Q: What does PBEsol give for perovskite potassium zinc trifluoride?
A: The V/N is 13.4 Å³/atom.
When KZnF3 (Pm-3m) is measured, the volume is 13.29 Å³/atom (diffraction).

Task: estimate the PBE+U result for LiFeTiO4 [C2].
Answer: maximum atom-resolved spin moment 4.072 Bohr magnetons

Q: What does PBEsol give for Y2GaInN4 [I-4m2, No. 119]?
A: The enthalpy of formation is -1.07 eV/atom.

Task: estimate the PET-OMat-S (machine-learned potential) result for a two-dimensional (2D) nanosheet of MgFeClBr3 (+2% uniaxial strain in its plane, at right angles to a shortest lattice vector).
Answer: strain energy per atom 1.563 meV atom⁻¹ and 2D uniaxial stress σ (positive in tension) 0.600 N/m

Task: estimate the r2SCAN result for SnSi4C2Ge3 [Cm].
Answer: shortest Si–neighbor distance in the first coordination shell 1.891 Å and d_max from Si to its first coordination shell 2.080 Å

Q: What does PBEsol give for half-Heusler ZrCoSb [F-43m, No. 216]?
A: The ρ is 8.264 g/cm³, the avg. NN distance r_NN is 2.608 Å, the lattice constant a is 6.024 Å and the mean Sb-site bond distance (CN = 4) is 2.608 Å.
As measured, it has a = 6.074 Å (300 K, powder XRD).

Q: What does rev-vdW-DF2 give for cristobalite-like GeSe2 [I-42d]?
A: The ρ is 4.725 g/cm³, the avg. NN distance r_NN is 2.400 Å, the lattice constant a is 5.713 Å, the length of lattice vector c is 9.931 Å and the shortest interatomic distance involving Ge is 2.400 Å.
Experiment gives GeSe2 (I-42d) a = 5.731, c = 9.691 Å (powder X-ray diffraction). Experiment gives GeSe2 (layered, α-GeS2 type, P21/c) a density of 4.39 g/cm³.

Task: estimate the r2SCAN result for A15 V3Si [Pm-3n] (+1% biaxial strain in the (111) plane, other dimensions held) (remark: without LO-TO splitting).
Answer: top zone-centre optical mode 341 cm-1

Q: What does MACE-MPA-0 (machine-learned potential) give for InGaP2 [P3m1, No. 156] (-0.8% biaxial strain in the (0001) plane)?
A: The strain energy per atom is 1.364 meV atom⁻¹ and the mean in-plane stress σ_∥ (positive = tensile) is -1.161 GPa.

Q: What does PBE give for Li2BiNbO6 [R-3] (at 2 GPa)?
A: The calculated electronic band gap is 1.38 eV.

Q: What does PBEsol give for Mn2AlSb [P21, No. 4] (on the lattice of Mn2AlAs)?
A: The total magnetic moment per atom is 0.84 μB/atom.

Task: estimate the r²SCAN+rVV10 result for Sn3Bi2 [Pn-3m] (remark: doubtful: the k-mesh, or the interpolation on it, may be too coarse).
Answer: mean density of states in a window of roughly ±0.2 eV centred on E_F 0.288 states/eV per atom